Pb2CeWS6 (P4/mmm, No. 123) by SevenNet-0 (machine-learned potential) => atomic volume 26.2 A^3/atom
eta-AuSn4 (Ccce, No. 68) by MACE-MPA-0 (machine-learned potential) => ΔH_f -0.08 eV/atom [experiment: AuSn4 (Aea2): formation enthalpy = -39.5 kJ/mol (solution calorimetry)]
ordered Mg3Sb1.5As0.5 (R-3m, No. 166), pressure: 2 GPa by PBEsol (remark: doubtful: the gap is so narrow that the bands may be crossed or inverted) => calculated smallest valence-to-conduction band gap at the same k-point 0.238 eV
Ga3AlP3As (R3m, No. 160) by PW91 (remark: doubtful) => average electron effective mass 0.16 m₀
CoNi2Cu2 (R-3m, No. 166), -0.5% (10-10) biaxial strain by PBEsol => lattice parameter a 2.475 angstrom, lattice constant c 30.28 angstrom, crystal density 9.450 g/cc, nearest-neighbor distance averaged over all atoms 2.439 angstrom, shortest Co nearest-neighbour distance 2.426 angstrom, longest Co bond length in the first coordination shell 2.475 angstrom
TaNb3O8 (C2/m), at 5 GPa by SevenNet-l3i5 (machine-learned potential) => atomic volume 12.0 A^3/atom
Ta3Al5 (Pmmm, No. 47), under +4.5% shear between [010] and [001] by PET-MAD-S 1.6 (machine-learned potential) => energy difference ΔE with respect to the unstrained lattice 9.037 meV per atom, shear stress 3.908 GPa
ScAgTi2O6 (I-42m, No. 121) by r2SCAN => atomic volume 10.8 A^3/atom
lithium iron arsenate (Pnma, No. 62), lattice parameters set to LiFePO4 values by HSE06 => total magnetic moment per atom 0.57 Bohr magnetons per atom
AgAu2Sn (R3m, No. 160) by r²SCAN+D3(BJ) => electronic density of states near the Fermi level (within about 0.2 eV) 0.239 states/eV per atom
ordered W0.75Mo0.25O3 (P4mm, No. 99), +1.6% (001) biaxial strain, out-of-plane dimension fixed by PBE (remark: doubtful) => energy difference ΔE with respect to the unstrained lattice 10.49 meV per atom
LiPt2Sn (Fm-3m, No. 225) by r2SCAN => ΔH_f -0.62 eV/atom
Y2AsPO8 (I-4m2) by PBEsol => average electron effective mass 0.64 m₀
Ca2H3NO6 (P-62m) by PBEsol (remark: doubtful: the cell is unstable against strain in DFT) => VRH Young's modulus 73.15 GPa, Poisson's ratio (Hill) 0.322
TiPtSi (F-43m) by PET-OMat-S+D3(BJ) (machine-learned potential) => bulk modulus 171 GPa
ScInN2 (R-3m), -0.5% biaxial strain in the (0001) plane by PET-OMAD-S+D3(BJ) (machine-learned potential) => energy difference ΔE with respect to the unstrained lattice 0.795 meV per atom, average in-plane stress (σ_xx + σ_yy)/2 (tensile > 0) -2.227 GPa
YCuSe2 (P21/c, No. 14) by BLYP => average electron effective mass 0.26 m₀
NiCr2Se4 (Fd-3m, No. 227) by PBE (remark: doubtful) => atomic volume 19.5 A^3/atom
ordered Ga1.5Al0.5O3 (R32, No. 155), R32 ordering, 38% unlike pairs by PBE (remark: doubtful: it includes the strain energy of another functional's geometry) => ΔH_f -2.10 eV/atom
Al3P2As (P3m1), +2.25% biaxial strain in the (10-10) plane, other dimensions held by GFN1-xTB (tight binding) => energy difference ΔE with respect to the unstrained lattice 10.30 meV per atom, average in-plane stress (σ_xx + σ_yy)/2 (tensile > 0) 3.182 GPa
In5Al3P7As (Cm, No. 8), -3% (001) biaxial strain by PBEsol => longest In bond length in the first coordination shell 2.581 angstrom, lattice strain perpendicular to the (001) planes 3.208 %
YMo4N5 (P4/mmm, No. 123), uniaxial [001] strain of -3% by PBEsol => atomic volume 17.4 A^3/atom
LiRh3Ni2O8 (Cm, No. 8) by r2SCAN => total magnetic moment per atom 0.00 Bohr magnetons per atom
VNb2MoSi8 (P4/mmm, No. 123) by PET-OMat-S (machine-learned potential) => lowest optical-branch frequency at the BZ center (negative for an imaginary mode) 103.7 1/cm
WSSe (P3m1) by GFN1-xTB (tight binding) => atomic volume 17.8 A^3/atom
Cu4AlGa3O8 (P-3m1, No. 164) by MACE-MPA-0 (machine-learned potential) => ΔH_f -1.64 eV/atom
PtCu2Al3 (Fmm2, No. 42), pressure: 1.5 GPa by r2SCAN => lattice parameter a 4.632 angstrom, unit-cell parameter b 8.340 angstrom, lattice constant c 8.634 angstrom, crystal density 8.029 g/cc, nearest-neighbor distance averaged over all atoms 2.434 angstrom, shortest Al nearest-neighbour distance 2.436 angstrom
Al4PAs2Sb (Pmm2) by PBEsol => lowest optical-branch frequency at the BZ center (negative for an imaginary mode) 64.70 1/cm
ordered Cd0.2Mg0.8O (I-4m2, No. 119), -2.4% (001) biaxial strain by PBEsol => lattice parameter a 3.219 angstrom, lattice constant c 24.20 angstrom, crystal density 3.836 g/cc, nearest-neighbor distance averaged over all atoms 1.992 angstrom, shortest Cd nearest-neighbour distance 2.182 angstrom, longest Cd bond length in the first coordination shell 2.182 angstrom
HfTi2IrSi4 (Pm, No. 6), +1.2% (001) biaxial strain by r2SCAN => atomic volume 15.1 A^3/atom
Ti (Fm-3m) by PBEsol => lattice parameter a 4.049 angstrom, crystal density 4.789 g/cc, nearest-neighbor distance averaged over all atoms 2.863 angstrom [experiment: Ti (P63/mmc): density = 4.5 g/cm³ (wire); Ti (fcc, Fm-3m): a = 4.02 Å (film, nanostructure, nanocrystalline, initial growth stage, ion-beam sputtered)]
Y2Sc3N5 (R-3m, No. 166), -4.5% (0001) biaxial strain by r2SCAN => atomic volume 11.8 A^3/atom